Simulation summary

[PBEsol] BaNaO₁₂Sr₃Ta₃ in R3̄m, rhombohedral: CBM effective mass = 0.73 m_0
[r²SCAN] AlGa₆Y in P4/mmm, tetragonal, neutral carbon at an interstitial site, relative to the pure elements, supercell of 64 atoms (remark: doubtful): formation energy = 1.5 eV
[DD-PBE0] WSe2 in P-6m2, Mo substituting for W (site 1 of 3), 1 in 12: calculated largest energy gap near the Fermi level = 1.465 eV, calculated E_LUMO − E_HOMO = 1.465 eV [measured: WSe2 (P-6m2): optical gap = 1.67 eV (film, 1 layer, photoluminescence)]
[r²SCAN] Al₂CNb₃ in P4₁32, cubic, silver-on-niobium substitution, 1 in every 12 substituted: unit cell dimension a = 7.100 angstrom, average of the 2 shortest interatomic distances from the doping site = 2.304 angstrom, relative change in volume per atom = 0.227 %
[HSE06] CsI₄RbTl₂ in P2/m, monoclinic, strontium-on-cesium substitution, 1 in every 4 substituted (remark: doubtful: a hybrid seldom loses a moment, so this one has probably kept a false state from its start): calculated largest energy gap near the Fermi level = 3.521 eV, calculated E_LUMO − E_HOMO = 0.000 eV, net μ_spin per cell = 0.000 Bohr magnetons, maximum local spin moment = 0.000 Bohr magnetons
[r2SCAN+D3(BJ)-ATM] Se₆Ti₂Zr in C2/m, monoclinic: cell volume per atom = 24 Å3/atom
[r²SCAN] AlCuMnPt (110) in F4̄3m, cubic, 6.4 Å thin film: work function Φ = 4.6 eV
[HSE06] AuFeO₆Sr₂ (112̄0) in R3̄, rhombohedral, 11.2 Å thin film (remark: not the ground state; doubtful: it includes the strain energy of another functional's geometry): surface energy = 0.9 J/m²
[MACE-MPA-0 (machine-learned potential)] Al₅Fe₄Ir in P4/mmm, tetragonal: B0 = 153 GPa
[MACE-MPA-0 (machine-learned potential)] AlFe₃Ge in R3̄m, rhombohedral: lowest ω_opt(Γ) (< 0 if imaginary) = 103.2 cm-1
[HSE06] N₄Ta₃V in P6̄m2, hexagonal: calculated E_LUMO − E_HOMO = 0.000 eV
[PBEsol] As₂In₆NSb₃ in Cm, monoclinic: cell volume per atom = 28 Å3/atom
[PET-OMat-S (machine-learned potential)] Ge₂MnSc₂ (100) in P4/mbm, tetragonal, 6.5 Å thin film (remark: not the ground state): surface energy = 1.6 J/m²
[GAM] CoPt₈ in I4/mmm, tetragonal: calculated bandgap energy = 0.0 eV
[PBEsol] HfNbO4 in P-421m, N substituting for O (next to 2 Hf and 1 Nb), 1 in 16: electronic density of states near the Fermi level (within about 0.4 eV) = 0.483 states/eV per atom
[HSE06] IrPtGe4 in I41/amd, (110) surface, 8.4 Å film (remark: doubtful: it includes the strain energy of another functional's geometry): surface energy = 1.1 J/m²
[HSE06] HfTaN in P4/nmm, (100) surface, 4.9 Å film: calculated bandgap energy = 0.0 eV
[TASK] LiLuSTe (112̄0) in P3m1, trigonal, 12.2 Å thin film: ionisation energy = 5.3 eV
[r²SCAN] AuInSb (110) in F4̄3m, cubic, 7.1 Å thin film: surface energy = 0.4 J/m²
[PBEsol] BiHf₆HgPb in P6̄, hexagonal: electronic density of states near the Fermi level (within about 0.4 eV) = 0.635 states/eV per atom
[r²SCAN] Nb5Si3 in Fmmm, Sb substituting for Si (site 3 of 3), 1 in 12: unit cell dimension a = 9.365 angstrom, cell parameter along the b axis = 9.399 angstrom, lattice parameter c = 11.93 angstrom, average of the 9 shortest interatomic distances from the doping site = 2.712 angstrom, relative change in volume per atom = 1.923 %
[HSE06] Nb₄SiZn in P4/mcc, tetragonal (remark: doubtful: it includes the strain energy of another functional's geometry): E_f = -0.4 eV/atom
[WC] B2 AlRu in Pm3̄m, cubic, copper-on-aluminum substitution, 1 in every 16 substituted: electronic density of states near the Fermi level (within about 0.4 eV) = 0.816 states/eV per atom
[MGGAC] HfMg₂N₄Ti in P2/m, monoclinic: calculated bandgap energy = 1.2 eV
[PBEsol+DMFT] TiGeSe4 in I41/a: highest long-lived on-site d-electron moment in the paramagnetic (PM) phase = 0.000 Bohr magnetons, highest instantaneous on-site magnetic moment of the d electrons = 1.518 Bohr magnetons, quasiparticle mass enhancement factor m*/mb = 1.043
[r²SCAN] In₃Pd₁₂Pt in P4/mmm, tetragonal: unit cell dimension a = 3.967 angstrom, lattice parameter c = 15.96 angstrom
[HSE03] GeSe₄Sn in P2₁/m, monoclinic, freestanding sheet, N = 2 layers: calculated bandgap energy = 0.7 eV
[HSE06] AlGa₃Sb₄ in P4̄m2, tetragonal, neutral gallium interstitial, cell size N_atoms = 32: calculated largest energy gap near the Fermi level = 0.863 eV, calculated E_LUMO − E_HOMO = 0.000 eV
[r²SCAN] Ge₂IrPd in Pmn2₁, orthorhombic: cell volume per atom = 16 Å3/atom
[LDA] O₅Si₂Zn (001) in Cmcm, orthorhombic, 4.9 Å thin film: EA = 4.8 eV
[BEEF-vdW] ZnSnF6 in R-3, (10-10) surface, 6.0 Å film: EA = 6.4 eV
[PBEsol] CdHg₂MgSe₄ in P1̄, triclinic: E_f = -0.5 eV/atom